Benchmark for Mg2PN3 (Cmc21)

Band gap: calculated: N12 4.03 eV; DFT-PBE 3.54 eV; M06-2X 7.89 eV; TASK 5.61 eV; SCAN 4.31 eV; rMGGAC 4.67 eV; RS-DDH 5.75 eV; PBE0 5.86 eV; DFT-HSE06 5.10 eV; HSE06+D3 5.35 eV; GW (G0W0 from r²SCAN) 5.82 eV; DFT-r2SCAN 4.30 eV; mBJ 5.27 eV; DFT (LDA) 3.70 eV | expt.: 5.0 eV (optical gap, at an unstated temperature, by diffuse reflectance spectroscopy)
Volume: calculated: PET-OMat-S+D3(BJ) (machine-learned potential) 10.72 Å³/atom; DFT-r2SCAN 10.78 Å³/atom; vdW-DF3-opt1 10.87 Å³/atom; GAM 10.99 Å³/atom; MS-B86bl 11 Å³/atom; PET-MAD-S 1.6 (machine-learned potential) 10.79 Å³/atom; DFT-PBE 11.07 Å³/atom; DFT-PBEsol 10.81 Å³/atom; TM 10.75 Å³/atom; AFQMC on the volume (with the RPA's size correction) 10.81 Å³/atom; PBE0 10.7 Å³/atom; DFT (LDA) 10.57 Å³/atom; DFT-HSE06 10.7 Å³/atom; rev-vdW-DF2 10.89 Å³/atom | expt.: 10.87 Å³/atom (diffraction)